First-principles data

Ag2SiF8 (space group C2/m) by r²SCAN shifted to the HSE06 gap => refractive index at long wavelengths 1.75, electronic permittivity 3.05, refractive index at 589 nm 1.90, birefringence at long wavelengths 0.306, birefringence at 589 nm 0.454, onset of direct absorption at 1 per μm 2.70 eV
ordered Hf$_{0.5}$Zr$_{0.5}$O$_2$ (space group #65) by r²SCAN shifted to the HSE06 gap => refractive index at long wavelengths 2.04, electronic permittivity 4.16, refractive index at 589 nm 2.08, birefringence at long wavelengths 0.109, birefringence at 589 nm 0.114, Abbe number 39
Ca$_3$CuO$_6$Rh (space group #15) by r²SCAN shifted to the HSE06 gap => refractive index at long wavelengths 2.57, electronic permittivity 6.59, refractive index at 589 nm 1.42, birefringence at long wavelengths 0.511, birefringence at 589 nm 0.705, onset of direct absorption at 1 per μm 1.63 eV
RbS$_2$Se (space group #1) by r²SCAN+rVV10 shifted to the HSE06 gap => refractive index at long wavelengths 2.47, electronic permittivity 6.08, refractive index at 589 nm 3.32, birefringence at long wavelengths 0.893, birefringence at 589 nm 2.340, onset of direct absorption at 1 per μm 2.02 eV
C$_{14}$H$_{10}$N$_2$O (space group #4) by r²SCAN+rVV10 shifted to the HSE06 gap => refractive index at long wavelengths 1.92, electronic permittivity 3.69, refractive index at 589 nm 2.07, birefringence at long wavelengths 0.111, birefringence at 589 nm 0.122, Abbe number 5.9
S$_2$Sn (space group #166) by r²SCAN+rVV10 shifted to the HSE06 gap => refractive index at long wavelengths 2.58, electronic permittivity 6.66, refractive index at 589 nm 2.74, birefringence at long wavelengths 0.160, birefringence at 589 nm 0.182, onset of direct absorption at 1 per μm 2.76 eV [measured: S2Sn (CdI2 type, P-3m1): size of the birefringence = 0.69 (single crystal, at 690 nm); S2Sn (P-3m1): refractive index = 2.85 (in the basal plane), electronic permittivity = 5.7 (along c)]
EuGeSe$_4$Sr (space group #40) by r²SCAN+rVV10 shifted to the HSE06 gap => refractive index at long wavelengths 2.37, electronic permittivity 5.63, refractive index at 589 nm 2.58, birefringence at long wavelengths 0.104, birefringence at 589 nm 0.121, onset of direct absorption at 1 per μm 1.92 eV
AgO$_4$Ru (space group #2) by r²SCAN shifted to the HSE06 gap => refractive index at long wavelengths 3.67, electronic permittivity 13.5, refractive index at 589 nm 2.74, birefringence at long wavelengths 1.075, birefringence at 589 nm 1.837, onset of direct absorption at 1 per μm 1.31 eV
Gd2S3-type O$_3$Y$_2$ (space group #62) by r²SCAN shifted to the HSE06 gap => refractive index at long wavelengths 2.02, electronic permittivity 4.10, refractive index at 589 nm 2.06, birefringence at long wavelengths 0.053, birefringence at 589 nm 0.056, Abbe number 41 [measured: O3Y2 (Ia-3): refractive index = 1.89 (polycrystal, at 1060 nm), electronic permittivity = 3.64]
tetragonal NbO$_4$Y (space group #88) by r²SCAN shifted to the HSE06 gap => refractive index at long wavelengths 2.08, electronic permittivity 4.34, refractive index at 589 nm 2.12, birefringence at long wavelengths 0.081, birefringence at 589 nm 0.088, Abbe number 38
ordered CsYSe$_{0.5}$S$_{1.5}$ (space group #156) by r²SCAN+rVV10 shifted to the HSE06 gap => refractive index at long wavelengths 2.20, electronic permittivity 4.82, refractive index at 589 nm 2.30, birefringence at long wavelengths 0.047, birefringence at 589 nm 0.061, Abbe number 15
Br$_2$F$_4$K$_2$Tc (space group #12) by r²SCAN shifted to the HSE06 gap => refractive index at long wavelengths 1.69, electronic permittivity 2.86, refractive index at 589 nm 1.73, birefringence at long wavelengths 0.264, birefringence at 589 nm 0.305, Abbe number 28
C$_{12}$H$_{11}$CdN$_9$O$_3$ (space group #5) by r²SCAN+rVV10 shifted to the HSE06 gap => refractive index at long wavelengths 1.73, electronic permittivity 2.98, refractive index at 589 nm 1.77, birefringence at long wavelengths 0.346, birefringence at 589 nm 0.387, Abbe number 25
CsGdMgTe$_3$ (space group #63) by r²SCAN+rVV10 shifted to the HSE06 gap => refractive index at long wavelengths 2.39, electronic permittivity 5.73, refractive index at 589 nm 2.62, birefringence at long wavelengths 0.124, birefringence at 589 nm 0.226, onset of direct absorption at 1 per μm 2.65 eV
C14H10O6S (space group P21/m) by r²SCAN+rVV10 shifted to the HSE06 gap => refractive index at long wavelengths 1.83, electronic permittivity 3.37, refractive index at 589 nm 1.90, birefringence at long wavelengths 0.156, birefringence at 589 nm 0.166, Abbe number 18
ordered FrBr$_{0.8}$Cl$_{0.2}$ (space group #71) by r²SCAN+rVV10 shifted to the HSE06 gap => refractive index at long wavelengths 1.65, electronic permittivity 2.71, refractive index at 589 nm 1.67, birefringence at long wavelengths 0.001, birefringence at 589 nm 0.001, Abbe number 38
AcNpO$_6$Rb$_2$ (space group #225) by r²SCAN shifted to the HSE06 gap + SOC => refractive index at long wavelengths 1.97, electronic permittivity 3.88, refractive index at 589 nm 2.03, onset of direct absorption at 1 per μm 3.27 eV, calculated onset above band gap 0.74 eV, onset of direct absorption at 10 per μm 4.46 eV
Au$_3$O$_6$Tl (space group #12) by r²SCAN+rVV10 shifted to the HSE06 gap => refractive index at long wavelengths 2.55, electronic permittivity 6.52, refractive index at 589 nm 2.74, birefringence at long wavelengths 0.610, birefringence at 589 nm 0.726, onset of direct absorption at 1 per μm 3.02 eV
K2CdBrCl3 (space group Immm) by r²SCAN+rVV10 shifted to the HSE06 gap => refractive index at long wavelengths 1.67, electronic permittivity 2.79, refractive index at 589 nm 1.70, birefringence at long wavelengths 0.026, birefringence at 589 nm 0.030, Abbe number 34
CsH$_6$NaPt (space group #149) by r²SCAN shifted to the HSE06 gap => refractive index at long wavelengths 1.73, electronic permittivity 3.00, refractive index at 589 nm 1.77, birefringence at long wavelengths 0.027, birefringence at 589 nm 0.031, Abbe number 25
LiO$_2$Rb$_5$Te (space group #123) by r²SCAN+rVV10 shifted to the HSE06 gap => refractive index at long wavelengths 1.79, electronic permittivity 3.21, refractive index at 589 nm 1.92, birefringence at long wavelengths 0.000, birefringence at 589 nm 0.021, onset of direct absorption at 1 per μm 2.29 eV
AgO$_8$PdS$_2$ (space group #2) by r²SCAN shifted to the HSE06 gap => refractive index at long wavelengths 2.10, electronic permittivity 4.39, refractive index at 589 nm 2.31, birefringence at long wavelengths 0.181, birefringence at 589 nm 0.246, onset of direct absorption at 1 per μm 2.36 eV
TlLa(SO4)2 (space group R-3m) by r²SCAN shifted to the HSE06 gap => refractive index at long wavelengths 1.73, electronic permittivity 2.99, refractive index at 589 nm 1.75, birefringence at long wavelengths 0.004, birefringence at 589 nm 0.004, Abbe number 63
CoO$_4$P (space group #20) by r²SCAN+U shifted to the HSE06 gap => refractive index at long wavelengths 1.80, electronic permittivity 3.24, refractive index at 589 nm 1.92, birefringence at long wavelengths 0.005, birefringence at 589 nm 0.019, Abbe number 6.6